{"compound": "(100)-oriented tetragonal HfVGa surface", "space_group": "P4/nmm, No. 129", "system": "9.2 Å thick film", "method": "HISS", "remark": "doubtful: it includes the strain energy of another functional's geometry", "surface energy [J/m²]": 2.46}
{"compound": "orthorhombic Sc2TiO5", "space_group": "Cmcm, No. 63", "method": "HSE03", "calculated band gap [eV]": 4.73}
{"compound": "monoclinic PdPtOCl2", "space_group": "C2/c, No. 15", "method": "DFT (PBEsol)", "volume [Å³ per atom]": 20.0}
{"compound": "A15 Nb3Ga", "lab value": "volume = 17.21 Å³/atom (diffraction)", "method": "PET-OMat-S (machine-learned potential)", "volume [Å³ per atom]": 17.5}
{"compound": "(100)-oriented tetragonal LaPd2GaGe surface", "space_group": "P4/nmm, No. 129", "system": "6.5 Å thick film", "method": "DFT (PBEsol)", "density of states within about 0.2 eV of the Fermi level [states/eV per atom]": 0.715}
{"compound": "(11-20)-oriented rhombohedral CsCrTe2 surface", "space_group": "R-3m, No. 166", "system": "8.3 Å thick film", "method": "HSEsol", "electron affinity [eV]": 3.34}
{"compound": "monoclinic Mo2VSe5Te", "space_group": "Cm, No. 8", "method": "r²SCAN+D3(BJ)", "formation energy [eV per atom]": -0.68}
{"compound": "SrCa7", "space_group": "Fm-3m", "system": "K substituting for Sr, 1 in 4", "method": "r²SCAN+SOC", "substitution energy [eV]": 0.63}
{"compound": "(11-20)-oriented rhombohedral ordered In0.25Al0.75Sb surface", "space_group": "R3m, No. 160", "system": "11.1 Å thick film", "method": "DFT (r2SCAN)", "electron affinity [eV]": 4.16}
{"compound": "tetragonal ordered Cd0.5Zn0.5O", "space_group": "I-42d, No. 122", "system": "neutral cadmium vacancy, 32-atom cell, chemical potentials of the pure elements", "method": "DFT (PBEsol)", "formation energy [eV]": 4.51}
{"compound": "triclinic Ga4Al2AsSb5", "space_group": "P1, No. 1", "system": "neutral antimony vacancy (site 5 of 5), simulation box of 36 atoms", "method": "DFT (r2SCAN)", "calculated gap between filled and empty levels [eV]": 0.000}
{"compound": "InGa4Sb5", "space_group": "Imm2", "system": "(100) surface, 6.6 Å film", "method": "SevenNet-l3i5 (machine-learned potential)", "surface energy [J/m²]": 0.35}
{"compound": "TaRuSi", "space_group": "Pnma", "system": "neutral Ta vacancy, 24-atom cell, from the pure elements", "method": "PET-OMAD-S (machine-learned potential)", "formation energy [eV]": 3.57}
{"compound": "(010)-oriented monoclinic MgY2Te4 surface", "space_group": "C2/m, No. 12", "system": "10.6 Å thick film", "method": "SCAN+rVV10", "calculated band gap [eV]": 1.55}
{"compound": "trigonal Ru2Rh", "space_group": "P-3m1, No. 164", "system": "neutral carbon interstitial defect, 54-atom host supercell, Rh-rich regime", "method": "hybrid DFT (HSE06)", "remark": "doubtful: it includes the strain energy of another functional's geometry", "formation energy [eV]": 1.44}
{"compound": "hexagonal Ba3Ga5", "space_group": "P63/mmc, No. 194", "system": "barium-site lanthanum (18-fold site), on 1 of 12 sublattice sites", "method": "DFT (PBEsol)", "substitution energy [eV]": 0.65}